DFT results

crystal & symmetry & case & experiment & theory & computed band gap [eV] \\
\hline
Hg$_{2}$AsI & P3m1, no. 156 & - & - & HSE06 & 0.00 \\
Fe4CoNi3 & P4mm & - & - & revPBE & 0.00 \\
BiTaO4 & Cmmm & - & BiTaO4 (phase not stated): band gap = 2.6 eV & HSE06@PBE & 3.11 \\
intermetallic Fe$_{6}$CoNi$_{5}$ & P4/mmm, no. 123 & +3% biaxial strain in the (001) plane & - & PBEsol & 0.00 \\
ordered GaP$_{0.5}$Sb$_{0.5}$ & P3m1, no. 156 & - & - & PBE+D3 & 0.00 \\
intermetallic WRe$_{3}$ & Pmma, no. 51 & - & - & PBE & 0.00 \\
Ge4SSe2Te & Pm & +0.75% biaxial strain in the (001) plane & - & r²SCAN+rVV10 & 0.93 \\
ordered Zr$_{0.5}$Ti$_{0.5}$O$_{2}$ & C2/m, no. 12 & -1% biaxial strain in the (001) plane & unstrained Zr0.5Ti0.5O2 (alloy, Pbcn): band gap = 3.65 eV (diffuse reflectance at room temperature) & PBEsol & 2.62 \\
ordered Cd$_{0.25}$Mg$_{0.75}$O & - & two-dimensional structure & - & HSE06@PBE & 3.12 \\
intermetallic Fe$_{2}$CoNi & Fm-3m, no. 225 & at 3 GPa & - & revPBE & 0.00 \\
scandium lutetium aluminum oxide Sc$_{2}$LuAlO$_{6}$ & P-6m2, no. 187 & - & - & SCAN & 3.96 \\
ScSbSeTe$_{2}$ & - & two-dimensional structure, -1.2% biaxial strain in its plane & - & HSE06 & 1.41 \\
cubic CsO4Cl & F-43m & - & - & GW (G0W0@PBEsol) & 8.63 \\
B$_{2}$AsSb & R3m, no. 160 & -1% uniaxial strain along [0001] & - & r2SCAN & 0.85 \\
Ga2SeS & P63mc & - & - & GW (G0W0@PBE) & 2.11 \\
strontium tin telluride SrSnTe$_{3}$ & P6$_{3}$/mmc, no. 194 & - & - & PBE & 0.00 \\
silver lithium chloride AgLiCl$_{2}$ & R-3m, no. 166 & - & - & PBE & 2.61 \\
WMoSe4 & Cc & - & Mo0.5W0.5Se2 (monolayer, P63/mmc): optical gap = 1.65 eV (monolayer, 12 K, photoluminescence) & r²SCAN+rVV10 & 1.03 \\
barium hafnium zirconium oxide Ba$_{3}$HfZrO$_{7}$ & I4mm, no. 107 & - & - & LAK & 3.96 \\
HfSiC$_{2}$ & P3m1, no. 156 & - & - & PBE & 0.88 \\
gallium aluminum arsenide GaAl$_{2}$As$_{3}$ & P3m1, no. 156 & +1% biaxial strain in the (11-20) plane & - & PBE & 0.96 \\
C & Fd-3m & - & band gap = 5.6 eV (diamond, 0 K) & HSE06 & 5.33 \\
zinc-blende InP & F-43m, no. 216 & - & band gap = 1.41 eV (direct) & HSE06 & 1.07 \\
indium aluminum phosphide InAl$_{2}$P$_{3}$ & P3m1, no. 156 & at 4 GPa & - & GW (G0W0@LDA) & 1.78 \\